Calculated properties

According to SevenNet-0 (machine-learned potential), B20 NiSi in P213 (+3% uniaxial strain along [110]) has a mean atomic volume of 11.5 Å^3/atom. In the lab, unstrained NiSi (Pnma) shows a volume of 12.09 Å³/atom (diffraction).
According to DFT (PBE), YLiOS in P3m1 has a static k value of 11.6.
According to LAK, HfMn2 in #194 ((11-20) in-plane biaxial strain of +2%) has a calculated electronic band gap of 0.00 eV.
According to HSE06 hybrid DFT, TiSiO4 in #65 (uniaxially strained by +0.8% along [100]) has a calculated minimum direct band gap of 2.648 eV.
At the PBE0@PBE level, HfSi2N4 in #11 shows a calculated electronic band gap of 4.30 eV.
According to LAK, HfTa2C3 in #11 (remark: doubtful: it includes the strain energy of another functional's geometry) has a formation energy from the elements of -0.84 eV per atom.
According to DFT (PBEsol), TaNiGe2 in #139 has a mean atomic volume of 14.6 Å^3/atom.
At the r2SCAN meta-GGA level, Pb3HfNb2O9 in #65 ((001) in-plane biaxial strain of -1%) shows a mean atomic volume of 13.4 Å^3/atom.
At the DFT (PBEsol) level, Fe7CoNi6 in #123 (uniaxially strained by -2.4% along [001]) shows a mean atomic volume of 10.7 Å^3/atom.
According to PET-MAD-S 1.6 (machine-learned potential), cadmium thiogallate (CdGa2S4) (uniaxially strained by -3% along [100]) has a mean atomic volume of 22.6 Å^3/atom. In experiments on unstrained CdGa2S4 (I-4), the volume is 22.37 Å³/atom (diffraction).
According to DFT (PBEsol), YHfRu2 in #123 ((001) in-plane biaxial strain of -2.4%) has a calculated electronic band gap of 0.00 eV.
At the PW91 level, CaCo2PAs in #107 shows a density of states N(E) averaged over approximately E_F ± 0.2 eV of 0.553 states/eV per atom, a degree of spin polarisation around E_F of 28.67 % and a largest local magnetic moment (spin contribution) of 0.533 μB.
At the mBJ level, AgCrSSe in R3m shows a largest local magnetic moment (spin contribution) of 2.838 μB.
At the DFT (PBEsol) level, SrAl2Ge2 in #164 shows a density of states N(E) averaged over approximately E_F ± 0.2 eV of 0.125 states/eV per atom, a Drude ħω_p (rms average over x, y and z) of 1.756 eV, a free-carrier plasma energy in the ab plane of 2.013 eV, an intraband plasma energy for polarisation parallel to the c axis of 1.074 eV, a mean ρ_0 × λ over crystal directions of 82.42 10⁻¹⁶ Ω m² and a basal-plane resistivity scaling figure of merit (ρ_0λ) of 64.98 10⁻¹⁶ Ω m².
According to SevenNet-0 (machine-learned potential), Ag3FBr2 in #164 has a formation energy from the elements of -0.60 eV per atom.
According to GFN1-xTB (tight binding), Ti in Im-3m has a mean atomic volume of 17.8 Å^3/atom. When it is measured, the volume is 17.68 Å³/atom (298 K, diffraction).
According to MACE-MPA-0 (machine-learned potential), Sb2TlP3 in #187 has an elastic tensor component C11 of 38.95 GPa, an elastic tensor component C12 of 53.68 GPa, an elastic tensor component C13 of 12.62 GPa, an elastic tensor component C33 of 79.05 GPa and an elastic tensor component C44 of 2.41 GPa.
At the PBE+D3(BJ) level, TiSnTe4 in #164 shows a formation energy from the elements of -0.37 eV per atom.
At the r2SCAN meta-GGA level, VTiSi2 in Cmmm (+1.5% uniaxial strain along [001]) shows a lattice parameter a of 3.437 Å, a cell length b of 4.207 Å, a c-axis lattice parameter of 7.544 Å, a density of 4.718 g/cm3, a mean NN distance of 2.524 Å and a minimum first-shell distance around Si of 2.496 Å.
At the DFT (PBEsol) level, Cr2O3S3 in #65 shows a calculated electronic band gap of 0.00 eV.
At the optB88-vdW level, MgY2NiAg in Cmmm (+3% biaxial strain in the (100) plane) (remark: doubtful) shows a density of states N(E) averaged over approximately E_F ± 0.2 eV of 0.790 states/eV per atom.
According to MS2, CoPtGeSi in #25 (remark: doubtful: it includes the strain energy of another functional's geometry) has a formation energy from the elements of -0.26 eV per atom.
At the vdW-DF-C09 level, ferroelectric LiTaO3 in R3c shows a formation energy from the elements of -2.94 eV per atom. When LiTaO3 (R3c) is measured, the formation enthalpy is -1419.2 kJ/mol (hexagonal, 298 K).
At the DFT (PBEsol) level, MgInTe2I in P2/m shows a formation energy from the elements of -0.44 eV per atom.
According to DFT (PBEsol), HfTiGe2Si2 in C2 (+1.2% biaxial strain in the (001) plane) has a mean atomic volume of 15.9 Å^3/atom.
According to DFT (PBE), Ti2ZrMoSi4 in #6 (uniaxially strained by -1% along [001]) has a lattice parameter a of 5.067 Å, a cell length b of 3.722 Å, a c-axis lattice parameter of 6.509 Å, a density of 5.348 g/cm3, a mean NN distance of 2.507 Å and a minimum first-shell distance around Zr of 2.618 Å.
According to DFT (PBEsol), LiPtCd2 in #225 (in the unit cell of LiPtIn2) has an elastic tensor component C44 of 57.97 GPa and a ν_VRH of 0.364.
According to r2SCAN meta-GGA, Y3AlO6 in #146 has an elastic tensor component C33 of 183.3 GPa, an elastic tensor component C44 of 77.10 GPa, a ν_VRH of 0.297, a longitudinal sound velocity v_l (polycrystalline) of 7.022 km s⁻¹, a polycrystalline transverse sound velocity of 3.776 km s⁻¹ and a Debye temperature Θ_D from the average sound velocity of 539.3 K.
According to DFT (PBEsol), YLaCo2Si2 in #99 (at 2 GPa) has a density of states N(E) averaged over approximately E_F ± 0.2 eV of 0.777 states/eV per atom.
At the GFN1-xTB (tight binding) level, In2Ga3AlP6 in #8 (uniaxially strained by -3% along [010]) shows a strain energy per atom of 6.731 meV/atom and an applied uniaxial stress (σ > 0 for tension) of -3.137 GPa.
At the DFT (PBEsol) level, HgBa2Ca2Pd3O8 in #123 shows a density of 6.617 g/cm3, a mean NN distance of 2.158 Å, a lattice parameter a of 3.966 Å, a c-axis lattice parameter of 16.00 Å and a mean distance d_avg of the 4 nearest atoms from the Pd site of 1.998 Å.
According to GFN1-xTB (tight binding), hexagonal-diamond Ge in P63/mmc (-1% biaxial strain in the (0001) plane) (remark: without LO-TO splitting) has an ω_max(Γ) of 240 cm-1. Experiment gives unstrained Ge (4-layer polytype, P63/mmc) a highest zone-centre phonon of 299 cm⁻¹ (powder, Raman).